Within MACE-MPA-0 (machine-learned potential), rhombohedral BaCrF6 (R-3m, no. 166) (+1% biaxial strain in the (0001) plane) is found to have a volume of 15.4 Å³ per atom. Measurements on unstrained BaCrF6 (R-3m) find a volume of 13.83 Å³/atom (diffraction).